Calculated properties

Within DFT (r2SCAN), TlNa₄I₃Br₂ in C2/m is found to have a high-frequency dielectric constant ε_∞ (r2SCAN) of 3.56.
Within r2SCAN+rVV10, Au₂BaS₂ in I4₁/amd is found to have a mean atomic volume of 26.3 Å3/atom. Experimentally, it has a volume of 26.10 Å³/atom (293 K, diffraction).
Within DFT (r2SCAN), Th3PaN in Pm-3m is found to have an incompressibility of 91 GPa.
Within DFT (r2SCAN), Mn₃HoN₃ in Cm (remark: 4f moments left out) is found to have a largest site-resolved magnetic moment of 3.61 μB, a magnetization of 0.00 T and a magnitude of the spin polarization at the Fermi level of 0.0 %.